DFT results

Compound & Symmetry & Case & Method & Volume [Å³ per atom] & measured \\
\hline
ScY2GaN4 & R-3m, #166 & - & DFT-PBEsol & 12 & - \\
LiIrAl2 & Fm-3m, #225 & - & DFT-PBEsol & 13 & volume 13.54 Å³/atom (diffraction) \\
Nb2AlC MAX phase & P6_3/mmc, #194 & +3.6% [0001] uniaxial strain & DFT-r2SCAN & 15 & - \\
W3Ta & P4_2/mmc, #131 & - & DFT-PBE & 17 & - \\
Ti3AlGe & Pm-3m, #221 & - & DFT-r2SCAN & 20 & - \\
HfMoC & P3m1 & - & DFT (LDA) & 14 & - \\
ordered Nb0.5Ta0.5Mo & Cmmm, #65 & - & DFT-PBE & 17 & - \\
MgPbS2 & P4/mmm, #123 & - & DFT-PBEsol & 22 & - \\
fluorite-type PtGa2 & Fm-3m & +1% biaxial strain in the (110) plane & DFT-PBE & 18 & unstrained PtGa2 (Fm-3m): volume 17.21 Å³/atom (diffraction) \\
rock salt ScSe & Fm-3m, #225 & - & DFT-PBE & 21 & volume 20.09 Å³/atom (diffraction) \\
zinc blende ZnS & F-43m, #216 & - & DFT (LDA) & 18 & volume 19.84 Å³/atom (diffraction) \\
AlCoCu2 & P4mm, #99 & - & MACE-MPA-0 (machine-learned potential) & 12 & - \\
CaI2 & Pnnm, #58 & - & DFT-PBEsol & 40 & - \\
WCu & P4/nmm, #129 & - & DFT-PBE & 14 & - \\
rock salt SrSe & Fm-3m, #225 & (001)-plane biaxial strain: -3.6% & PET-OMat-S (machine-learned potential) & 29 & unstrained SrSe (Fm-3m): volume 30.23 Å³/atom (diffraction) \\
Na3ScIn2S6 & C2/m, #12 & - & PET-OMAD-S (machine-learned potential) & 20 & - \\
LiIrGa2 & Fm-3m, #225 & under 9 GPa pressure & DFT (LDA) & 13 & LiIrGa2 (Fm-3m) at ambient pressure: volume 13.53 Å³/atom (diffraction) \\
Ca3BN3 & P4/mmm, #123 & (001)-plane biaxial strain: -3.6% & PBE+rVV10L & 14 & unstrained Ca3BN3 (P4/mmm): volume 14.78 Å³/atom (diffraction) \\
delafossite ScCuO2 & R-3m, #166 & under 2.5 GPa pressure & rigid-ion Morse (force field) & 13 & ScCuO2 (R-3m) at ambient pressure: volume 12.75 Å³/atom (diffraction) \\
ordered In0.5Al0.5P & P3m1, #156 & (0001)-plane biaxial strain: -0.8% & MACE-MPA-0 (machine-learned potential) & 23 & - \\
cubic TiC & - & - & DFT-PBEsol & 10 & volume 10.13 Å³/atom (diffraction) \\
ordered KI0.5Br0.5 & P4/mmm, #123 & - & DFT-PBEsol & 40 & - \\
matlockite-type PbFI & - & - & DFT-PBEsol & 26 & volume 26.33 Å³/atom (293 K, diffraction) \\
MgGeO2 & R-3m & - & DFT-PBEsol & 11 & - \\